First-principles data

As measured, Ba2BiTaO6 (R-3) has a band gap of 3.2 eV (film, 40 nm, optical absorption). PBEsol gives a Na dopant on a Ba site in rhombohedral Ba₂BiTaO₆ (1 in 6) (remark: doubtful: the moment doesn't fit the electron count, so bands are partly filled on this k-mesh) a calculated largest energy gap near the Fermi level of 2.530 eV and a calculated E_LUMO − E_HOMO of 0.000 eV.

vdW-DF2 predicts that Mg substituting for Pb in galena (PbS) in Fm-3m (1 in 16) has a ΔE_sub of -1.2 eV.

GAM predicts that an atomically thin sheet of Pt1 S6 Sn2 in C2/m (2 layers) has an electron band mass of 0.73 m0.

MS-PBEl predicts that W2ReMoSn2 in Cmcm has an average DOS within approximately ±0.4 eV of the Fermi level of 0.428 states/eV per atom.

PBEsol gives Ga1 In4 Se2 Te3 in R3m a bulk modulus B0 of 50 GPa.

r2SCAN predicts that the Ga2 Ni1 Rh1 Sr1 (100) surface in I-4m2 (8.2 Å film) has an average DOS within approximately ±0.2 eV of the Fermi level of 0.507 states/eV per atom.

HSE06 gives a neutral P vacancy (site 3 of 4) in In4Ga3BP8 in P2 (32-atom cell, from the pure elements) (remark: doubtful: it includes the strain energy of another functional's geometry) a formation energy E_f of 2.5 eV.

In experiments on bulk B4 Y1 (tetragonal, P4/mbm), the band gap is 0 eV (a metal, no gap). TM gives the B4 Y1 (101) surface in P4/mbm (6.9 Å film) a calculated energy gap of 0.0 eV.

r2SCAN+SOC predicts that a neutral Y-site vacancy in Ag1 La1 Y1 Zn1 in P4mm (32-atom cell, from the pure elements) (remark: doubtful: it includes the strain energy of another functional's geometry) has a formation energy E_f of 2.2 eV.

r2SCAN+SOC gives the Cu1 K1 Te1 (11-20) surface in P6₃/mmc (8.8 Å film) a surface energy γ of 0.4 J/m^2.

r2SCAN+D3(BJ) gives Ag3 As2 Cs2 Rb1 in R-3m (remark: doubtful: it includes the strain energy of another functional's geometry) a formation energy referenced to the R-3m phases of Cs₃Ag₃As₂ and Rb₃Ag₃As₂ of 25.03 meV atom⁻¹.

HSE06+D3 predicts that an atomically thin sheet of ordered Hf₀.₂₅Zr₀.₇₅Se₂ in R-3m (3 layers) has an electron band mass of 0.34 m0.

r2SCAN predicts that a Ga dopant on a Hg site (site 3 of 3) in ordered Cd₀.₆₂₅Hg₀.₃₇₅Te in Cm (1 in 9) has a unit-cell parameter a of 8.061 angstrom, a unit cell dimension b of 4.648 angstrom, a lattice parameter c of 30.28 angstrom and a change in average atomic volume of -0.059 %.

PBEsol gives an O dopant on a C site (next to 1 Al) in Al1 C3 Y3 in Pmma (1 in 12) an average DOS within approximately ±0.4 eV of the Fermi level of 0.310 states/eV per atom.

SOGGA11 gives C1 Mo1 V1 in P3m1 an average DOS within approximately ±0.4 eV of the Fermi level of 0.521 states/eV per atom, a G_Hill of 135.6 GPa, a VRH Young's modulus of 338.2 GPa, a second-order elastic constant C11 of 451.7 GPa, a second-order elastic constant C12 of 98.95 GPa and a second-order elastic constant C13 of 121.1 GPa.

HSE06 gives Te substituting for I (site 1 of 4) in TlAlI4 in P21/c (1 in 16) a calculated largest energy gap near the Fermi level of 2.056 eV, a calculated E_LUMO − E_HOMO of 1.623 eV, a net spin magnetisation per cell of 1 Bohr magnetons and a largest atomic spin magnetic moment of 0.421 Bohr magnetons.